First-principles data

SevenNet-0 (machine-learned potential) gives Cr$_{2}$MnAs$_{3}$ (P$\bar{3}$m1, No. 164) a C$_{44}$ of 50.47 GPa, a Poisson's ratio (Hill) of 0.287, a speed of sound (longitudinal, polycrystalline) of 4.113 km s⁻¹, a shear sound speed (polycrystalline) of 2.246 km s⁻¹ and a θ$_{D}$^el of 295.4 K. r²SCAN gives divanadium carbide (Fd$\bar{3}$m, No. 227) a lowest zone-center optical phonon frequency (negative if imaginary) of 176.8 1/cm. GGA-PBE predicts that Ba$_{2}$OFCl (Cmme, No. 67) has a formation enthalpy of -2.93 eV per atom. PBE+D3(BJ) gives Hf$_{2}$Zr$_{2}$Se$_{5}$Te$_{3}$ (Pm, No. 6) (-1.2% biaxial strain in the (100) plane) a volume of 25.6 Å^3/atom. optB88-vdW predicts that iron germanium sulfide (Fd$\bar{3}$m, No. 227) has a N(E) within ~0.4 eV of E$_{F}$ of 0.473 states/eV per atom. DFT-LDA predicts that Sr3CrN3 (P63/m) (+3% uniaxial strain along [0001]) has a theoretical bandgap of 0.00 eV. PBEsol+D3(BJ) predicts that Mg$_{10}$SSe$_{8}$Te (Cm, No. 8) has an electron band mass of 0.18 m_0. RPBE gives In$_{2}$GaAlO$_{6}$ (P$\bar{6}$m2, No. 187) (at 6 GPa) a theoretical bandgap of 1.74 eV. GGA-PBEsol predicts that TbH2 (Fm-3m) (-2.25% biaxial strain in the (111) plane) (remark: not the ground state) has a net magnetization of 1.98 μ_B/atom. SevenNet-0 (machine-learned potential) predicts that CaOsO2Te (P4/mmm) has a volume of 18.1 Å^3/atom. r2SCAN+D3(BJ) gives zinc-blende GaP (F-43m) (remark: without LO-TO splitting) a maximum zone-center phonon frequency (no LO-TO splitting) of 374 1/cm. Experimentally, it has a highest zone-centre phonon of 365 cm⁻¹ (zincblende, quoted experimental phonon frequency). GGA-PBEsol gives GeSi$_{3}$ (P$\bar{3}$m1, No. 164) a theoretical bandgap of 0.32 eV.